DFT results

revPBE+D3 run on half-Heusler HfNiSn in F-43m finished: theoretical energy gap = 0.42 eV [measured: band gap = 0.49 eV (roughly, above 200 K, from the activation of conduction, on a single crystal)]
HSEsol run on 3R-ZrCl2 finished: formation enthalpy = -1.92 eV/atom [measured: ZrCl2 (phase not stated): formation enthalpy = -120 kcal/mol, or -1.73 eV/atom (single crystal, 298.15 K)]
LAK run on C15 Ir2Ho finished: unit cell dimension a = 7.576 Å [measured: a = 7.49 Å (C15 Cu2Mg type)]
MS2 run on monoclinic CuO (remark: in its own antiferromagnetic order) finished: net magnetization = 0.00 μ_B/atom
optB88-vdW run on RhLa in Cmcm finished: unit cell dimension a = 3.982 Å, lattice parameter b = 11.300 Å, unit cell dimension c = 4.220 Å
RPBE run on SnSr2Se5 in P21212 finished: mean atomic volume = 29.7 Å3/atom [measured: volume = 26.77 Å³/atom (293 K, diffraction)]
GGA-PBEsol run on orthorhombic ZnGeN2 in Pna21 finished: unit cell dimension a = 5.444 Å, lattice parameter b = 6.408 Å, unit cell dimension c = 5.186 Å [measured: a = 6.44, b = 5.467, c = 5.191 Å (ordered orthorhombic, wurtzite-derived, Pna21 setting, x-ray diffraction, on the paper's own axes)]
RPA run on CrS in C2/c, on the r2SCAN structure finished: E_coh = 3.94 eV/atom [measured: CrS (phase not stated): cohesive energy = 824 kJ/mol (heats of formation)]